First-principles data

Y₂Mo₄O₁₅ (P2₁/c, No. 14) / PBE+U / cell volume per atom: 16.7 Å^3/atom [lab value: volume 15.79 Å³/atom (293 K, diffraction)]